DFT results

Q: What does rVV10 give for ReWSe2Te2 [P3m1, no. 156] (remark: without LO-TO splitting)?
A: The highest zone-center phonon is 257 cm⁻¹.

Task: estimate the r²SCAN result for Sc4PAsBi2 [P2/m] (at 1.5 GPa) (remark: without LO-TO splitting).
Answer: highest zone-center phonon 289 cm⁻¹

Task: estimate the r²SCAN result for Mg2In3GaO8 [R-3m, no. 166] (remark: without LO-TO splitting).
Answer: highest zone-center phonon 627 cm⁻¹

Experiment gives Al2O3 (corundum, R-3c) a highest zone-centre phonon of 751 cm⁻¹ (ceramic, Raman backscattering).
Task: estimate the r²SCAN result for theta-Al2O3 (remark: without LO-TO splitting).
Answer: highest zone-center phonon 843 cm⁻¹

Task: estimate the r²SCAN result for Nb2B [R3m, no. 160] (remark: without LO-TO splitting).
Answer: highest zone-center phonon 857 cm⁻¹

Q: What does r²SCAN give for CaHfN2 [R-3m] (remark: without LO-TO splitting)?
A: The highest zone-center phonon is 637 cm⁻¹.

Q: What does PET-OMat-S (machine-learned potential) give for Na2MnSnBr6 [R3, no. 146] (remark: without LO-TO splitting)?
A: The highest zone-center phonon is 155 cm⁻¹.

Task: estimate the GGA-PBEsol result for BaCrNiAs2 [I-4m2] (remark: without LO-TO splitting).
Answer: highest zone-center phonon 304 cm⁻¹

Q: What does HSE give for Nb2Ta [C2/m, no. 12] (uniaxial strain ε = +1% along [100]) (remark: without LO-TO splitting)?
A: The highest zone-center phonon is 192 cm⁻¹.

Q: What does r2SCAN+D3(BJ) give for SnBr3 [C2/m] (remark: without LO-TO splitting)?
A: The highest zone-center phonon is 265 cm⁻¹.

Q: What does SevenNet-l3i5 (machine-learned potential) give for CaNi3B [P4mm, no. 99] (cell parameters taken from CaPt3B) (remark: doubtful: a control may not isolate what it is meant to, or may not be quite as described; without LO-TO splitting)?
A: The highest zone-center phonon is 491 cm⁻¹.

Q: What does HSE give for LaNiCu2 [R3m] (remark: without LO-TO splitting)?
A: The highest zone-center phonon is 224 cm⁻¹.

Q: What does GGA-PBEsol give for PbGe2Te3 [Cm, no. 8] (biaxially strained by +2% in the (001) plane, cell otherwise fixed) (remark: without LO-TO splitting)?
A: The highest zone-center phonon is 137 cm⁻¹.

Task: estimate the PET-OMAD-S (machine-learned potential) result for ScYAuAg [F-43m, no. 216] (remark: without LO-TO splitting).
Answer: highest zone-center phonon 186 cm⁻¹

Task: estimate the PET-OMAD-S (machine-learned potential) result for YSc2InN [P4/mmm, no. 123] (uniaxial strain ε = +0.75% along [110]) (remark: without LO-TO splitting).
Answer: highest zone-center phonon 479 cm⁻¹

Task: estimate the GGA-PBEsol result for C11b MoGe2 (remark: without LO-TO splitting).
Answer: highest zone-center phonon 265 cm⁻¹

Task: estimate the HSE result for BaIn2Ga2 [I4/mmm, no. 139] (under biaxial strain of +1.2% in the (110) plane) (remark: without LO-TO splitting).
Answer: highest zone-center phonon 201 cm⁻¹

Q: What does vdW-DF3-opt2 give for InSiS3 [P-31m, no. 162] (under biaxial strain of -1% in the (0001) plane) (remark: without LO-TO splitting)?
A: The highest zone-center phonon is 567 cm⁻¹.

Q: What does optB88-vdW give for Ba2IrZnN [P4/mmm, no. 123] (remark: without LO-TO splitting)?
A: The highest zone-center phonon is 812 cm⁻¹.

Task: estimate the r²SCAN result for RbH [R3m] (on the lattice of CsH) (remark: without LO-TO splitting).
Answer: highest zone-center phonon 660 cm⁻¹

Q: What does PET-OMAD-S (machine-learned potential) give for Zn2Y2Cu2As3P [Cm] (+2% biaxial strain in the (001) plane, other dimensions held) (remark: without LO-TO splitting)?
A: The highest zone-center phonon is 277 cm⁻¹.

In the lab, Cu2ZnSnS4 (I-4) shows a highest zone-centre phonon of 352 cm⁻¹ (single crystal, polarised Raman scattering).
Q: What does r²SCAN give for stannite-type Cu2ZnSnS4 (remark: without LO-TO splitting)?
A: The highest zone-center phonon is 349 cm⁻¹.

Task: estimate the Stillinger-Weber (force field) result for ordered CdSe0.8Te0.2 [R3m, no. 160] (remark: without LO-TO splitting).
Answer: highest zone-center phonon 254 cm⁻¹

Q: What does PET-OMAD-S+D3(BJ) (machine-learned potential) give for SiCl3 [R-3] (at 6 GPa) (remark: without LO-TO splitting)?
A: The highest zone-center phonon is 654 cm⁻¹.